Simulation summary

formula & space group & case & functional & remark & result & observed \\
\hline
Bi2 K2 O2 S1 Se1 & P4mm, tetragonal & - & HISS+SOC & - & calculated direct band gap 1.793 eV & - \\
Rh3 Zn1 & P4/mmm, tetragonal & - & r²SCAN & doubtful & average v$_{F}$ 3.227 10⁵ m/s & - \\
VMoN2 & Pnnm & on the lattice of NbMoN2 & optB88-vdW & - & calculated band gap 0.00 eV & - \\
Co3 Mn1 & R$\bar{3}$m, rhombohedral & on the lattice of RuCo3 & PBEsol & doubtful; without LO-TO splitting & maximum zone-center phonon frequency (no LO-TO splitting) 216 cm^-1 & - \\
Li7 O6 Ta1 & R3, rhombohedral & -0.75% biaxial strain in the (11-20) plane & r²SCAN & - & volume per atom 9.1 Å3/atom & - \\
spinel CdIn$_{2}$O$_{4}$ & - & - & r²SCAN & without LO-TO splitting & maximum zone-center phonon frequency (no LO-TO splitting) 602 cm^-1 & - \\
MgLa2N2 & Fmmm & - & HSE06 & - & density of states N(E) averaged over approximately E$_{F}$ ± 0.4 eV 0.277 states/eV per atom & - \\
Au1 Pt2 Zn3 & P4/mmm, tetragonal & - & PBEsol & - & formation enthalpy -0.45 eV/atom & - \\
Ag1 Au1 Ge1 Te4 Zn1 & I$\bar{4}$, tetragonal & - & GAM & - & calculated band gap 0.00 eV & - \\
Bi1 Ge1 Rb2 Sb1 Sn1 & Cm, monoclinic & - & PBEsol & - & density 5.244 g/cm^3; avg. NN distance r$_{NN}$ 3.080 angstrom; a 27.84 angstrom; b lattice parameter 4.357 angstrom; unit-cell edge length c 7.507 angstrom; conventional unit-cell parameter β 105.4 degrees & - \\
Sn6S5Se & C2/m & - & HSE06 & - & volume per atom 25.1 Å3/atom & - \\
Hf3 N4 Sc2 & P$\bar{3}$m1, trigonal & - & PET-OMAD-S (machine-learned potential) & - & elastic stiffness c44 110.4 GPa; ν$_{VRH}$ 0.239; longitudinal sound velocity v$_{l}$ (polycrystalline) 5.975 km/s; polycrystalline transverse sound velocity 3.501 km/s; Debye temperature from elastic wave velocities 497.9 K & - \\
In1 Lu1 N4 Sc2 & Pmmm, orthorhombic & - & PBEsol & without LO-TO splitting & maximum zone-center phonon frequency (no LO-TO splitting) 603 cm^-1 & - \\
In1 Na1 Te2 & C2, monoclinic & - & PET-MAD-S 1.6 (machine-learned potential) & - & volume per atom 33.2 Å3/atom & In1 Na1 Te2 (I4/mcm): volume = 31.53 Å³/atom (diffraction) \\
FeSi-type PtAl & - & +1.6% biaxial strain in the (111) plane, other dimensions held & HSE06 & - & lowest optical phonon frequency at Γ (imaginary shown as negative) 85.18 cm^-1 & - \\
full-Heusler TiCo$_{2}$Ge & - & - & r²SCAN & without LO-TO splitting & maximum zone-center phonon frequency (no LO-TO splitting) 267 cm^-1 & - \\
Ba2 K1 O6 Re1 & Fm$\bar{3}$m, cubic & - & PBEsol & - & calculated band gap 1.87 eV & - \\
In2 Pt2 Sr1 & I4/mmm, tetragonal & - & MS-B86bl & - & formation enthalpy -0.68 eV/atom & - \\
LiPdP & F-43m & on the lattice of CuPdP & HSE06 & - & density of states N(E) averaged over approximately E$_{F}$ ± 0.2 eV 0.422 states/eV per atom; average v$_{F}$ 8.885 10⁵ m/s & - \\
ordered NaIn$_{0.5}$Ga$_{0.5}$H$_{2}$ & Amm2, orthorhombic & +2.4% uniaxial strain along [001], other dimensions held & r²SCAN & doubtful & relative permittivity ε$_{r}$ (electronic contribution, averaged over directions) 6.285; mean long-wavelength refractive index 2.507 & - \\
Al2 B1 P3 & P3m1, trigonal & -1.5% biaxial strain in the (0001) plane & PBEsol & - & energy relative to the unstrained structure 4.948 meV per atom; mean in-plane normal stress in the tension-positive convention -3.084 GPa & - \\
Br2 Ga1 I1 & C2/m, monoclinic & - & rVV10 & - & formation enthalpy -0.97 eV/atom & - \\
Hg3 S1 Se1 Te1 & Cm, monoclinic & - & r²SCAN & - & lowest optical phonon frequency at Γ (imaginary shown as negative) 17.38 cm^-1 & - \\
F6 Mg1 Ti1 & R$\bar{3}$, rhombohedral & - & PBEsol & doubtful: this method may have relaxed the cell to another structure than the given one & lowest optical phonon frequency at Γ (imaginary shown as negative) 14.27 cm^-1 & - \\
Al4 Pt1 & R$\bar{3}$m, rhombohedral & on the lattice of NiAl4 & PET-OMat-S (machine-learned potential) & without LO-TO splitting & maximum zone-center phonon frequency (no LO-TO splitting) 405 cm^-1 & - \\
Cu3Au-type Pt$_{3}$Cd & - & +1.6% biaxial strain in the (001) plane & PET-MAD-S 1.6 (machine-learned potential) & - & energy relative to the unstrained structure 3.516 meV per atom; mean in-plane normal stress in the tension-positive convention 2.122 GPa & - \\
Mo1 Nb1 Pd1 & P4/nmm, tetragonal & +1% biaxial strain in the (001) plane & HSE06 & - & density of states N(E) averaged over approximately E$_{F}$ ± 0.2 eV 0.500 states/eV per atom; energy relative to the unstrained structure 3.667 meV per atom; mean in-plane normal stress in the tension-positive convention 3.565 GPa & - \\
antiperovskite La$_{3}$InO & Pm$\bar{3}$m, cubic & - & HSE06 & - & calculated band gap 0.00 eV & band gap = 0 eV (perovskite, a metal, no gap) \\
CsRb3S2 & P-4m2 & - & LDA & - & calculated direct band gap 1.689 eV & - \\
F6 Ge1 Pd1 & R$\bar{3}$m, rhombohedral & - & PBEsol & doubtful & volume per atom 16.9 Å3/atom & - \\
Hf6MoWCo4 & I4/mmm & - & r²SCAN & - & volume per atom 16.4 Å3/atom & - \\
CaAl2GaSi & I4mm & - & PBEsol & - & calculated band gap 0.00 eV & - \\